Calculated properties

We ran r2SCAN on AlGa2N8Nb3 (space group Pm, no. 6) (remark: doubtful: it includes the strain energy of another functional's geometry) and found that its energy of mixing ΔE_mix (reference states: Ga3Nb3N8 and Al3Nb3N8, both in space group Pm) is -2.417 meV per atom.

When η-CFe2(001) surface (slab thickness = 7.0 Å) is calculated with PBEsol, the mean distance to the closest neighbouring atom is 1.869 Å, the slab thickness d between the centres of the outermost atoms is 5.733 Å and the shortest interatomic distance is 1.829 Å.

When Ga3InO6 (space group R3, no. 146) is calculated with PBEsol, the volume is 10.4 Å³ per atom.

When a 2D sheet of Ga2SSe (space group P3m1, no. 156) (number of layers: 2) is calculated with PBE+D3(BJ), the mean distance to the closest neighbouring atom is 2.409 Å, the distance between the outermost atomic planes is 12.47 Å and the avg. interlayer spacing is 7.663 Å.

We ran LDA on NbS4Ti (space group Pmn2_1, no. 31) and found that its density of electronic states g(E) within roughly 0.4 eV on either side of the Fermi level is 0.457 states/eV per atom.

When AsGa3PSb(100) surface (space group Imm2, no. 44) (slab thickness = 8.1 Å) is calculated with PBE, the electron affinity is 4.02 eV.

When BiPdSb(110) surface (space group P-1, no. 2) (slab thickness = 9.4 Å) is calculated with LDA, the calculated bandgap is 0.00 eV.

We ran PBEsol on the point defect Se_P (next to 3 Mn and 6 Ni) in MnNiP (space group P-62m, no. 189) (11.1% Se doping) and found that its density of electronic states g(E) within roughly 0.4 eV on either side of the Fermi level is 0.670 states/eV per atom, its spin polarisation of the electronic states near the Fermi level is -42.98 %, its total spin moment per cell is 20.02 Bohr magnetons and its largest local magnetic moment (spin contribution) is 2.221 Bohr magnetons.

Experiment gives bulk AsGa2P (alloy, F-43m) a band gap of 2.0 eV (300 K). When AsGa2P(100) surface (space group Pmn2_1, no. 31) (slab thickness = 7.9 Å) is calculated with HSE06@PBE, the calculated bandgap is 1.71 eV.

We ran PBE on the point defect O_F (next to 1 Ba, 2 F and 2 Sr) in BaF2I2Sr (space group P2_1/m, no. 11) (substituted fraction x = 1/8) and found that its total spin moment per cell is 1 Bohr magnetons and its largest local magnetic moment (spin contribution) is 0.651 Bohr magnetons.

We ran PBEsol on InGaAsSb (space group P3m1) and found that its density of electronic states g(E) within roughly 0.4 eV on either side of the Fermi level is 0.138 states/eV per atom.

When the point defect Li_Zn (site 1 of 3) in MgO2Zn (space group Pm, no. 6) (substituted fraction x = 1/6) is calculated with SevenNet-0 (machine-learned potential), the substitution energy E_sub is -0.50 eV.

When B1 PbS(110) surface (slab thickness = 12.5 Å) is calculated with PBEsol, the mean distance to the closest neighbouring atom is 2.745 Å, the slab thickness d between the centres of the outermost atoms is 10.50 Å and the shortest interatomic distance is 2.728 Å.

When B6La (space group Pm-3m, no. 221) is calculated with LAK, the density of electronic states g(E) within roughly 0.4 eV on either side of the Fermi level is 0.125 states/eV per atom.

When Co2CuNi2 (space group R-3m, no. 166) is calculated with PBEsol, the volume is 10.6 Å³ per atom.

We ran r2SCAN on the point defect S_N in rock-salt NZr (space group Fm-3m, no. 225) (substituted fraction x = 1/16) (remark: doubtful) and found that its substitution energy E_sub is 2.39 eV.

When Ag4AuEu (space group Cmmm, no. 65) is calculated with r2SCAN (remark: doubtful), the density of electronic states g(E) within roughly 0.4 eV on either side of the Fermi level is 0.856 states/eV per atom and the spin polarisation of the electronic states near the Fermi level is 55.45 %.

We ran r2SCANh on Au substituting for Hg in HgZnS2 (space group P63mc) (1 in 8) and found that its calculated E_LUMO − E_HOMO is 0.000 eV.

When the neutral point defect W_Nb in AsNb2P3W2 (space group Fmm2, no. 42) (24-atom supercell, referenced to the pure elements) is calculated with SevenNet-0 (machine-learned potential), the defect formation energy is 1.03 eV.

When Nd substituting for La in Mg3La (space group Fm-3m) (1 in 8) is calculated with PET-OMat-S (machine-learned potential), the substitution energy E_sub is 0.05 eV.

We ran PBEsol on Mg2O5Zn3 (space group Imm2, no. 44) and found that its ΔHf is -1.97 eV atom⁻¹.

When AgLiSe (space group P2_1, no. 4) is calculated with vdW-DF-cx (remark: doubtful: it includes the strain energy of another functional's geometry), the ΔHf is -0.63 eV atom⁻¹.

We ran rev-vdW-DF2 on BiGeSb3Te7 (space group P3m1, no. 156) and found that its lattice parameter a is 4.322 Å and its lattice constant c is 23.72 Å.

We ran HSE06@PBE on AlInN2(11-20) surface (space group P3m1, no. 156) (slab thickness = 5.0 Å) and found that its ionization potential is 5.98 eV.

Experimentally, GeSe (Pnma) has an electron affinity of 4.27 eV (ionisation energy less the band gap). We ran HSE06@PBE on a 2D sheet of α-GeSe (space group Pnma, no. 62) (thickness 1 layer) and found that its electron affinity is 3.14 eV.

As measured, VSe2 (P-3m1) has a work function of 5 eV (film, 1 layer, 300 K, synchrotron photoemission). When a sheet of VSe2 (space group P-3m1) (2 layers) is calculated with rev-vdW-DF2, the WF is 5.32 eV.

We ran PBEsol on Co3Si4V2 (space group P-3m1, no. 164) and found that its lattice parameter a is 3.742 Å and its lattice constant c is 9.607 Å.

We ran PBE on the neutral point defect Sn_Ge in GeSn (space group R-3m, no. 166) (28-atom supercell) and found that its average displacement of first-nearest-neighbor atoms away from the defect site is 0.133 Å and its maximum host-atom displacement is 0.137 Å.

When FeB-type TiSi (space group Pnma) is calculated with PBE, the volume is 15.0 Å³ per atom.

We ran r2SCAN+D3(BJ) on a 2D sheet of 4H-NbSe2 (number of layers: 4) and found that its density of electronic states g(E) within roughly 0.2 eV on either side of the Fermi level is 0.899 states/eV per atom.

We ran PBE on a neutral W vacancy (site 1 of 4) in WSTe (space group P3m1) (36-atom cell, from the pure elements) (remark: doubtful: it includes the strain energy of another functional's geometry) and found that its defect formation energy is 1.61 eV.

When the neutral point defect V_Ga (site 1 of 2) in gamma-GaSe (28-atom supercell, Ga-rich conditions) is calculated with PBE+D3(BJ), the defect formation energy is 2.43 eV.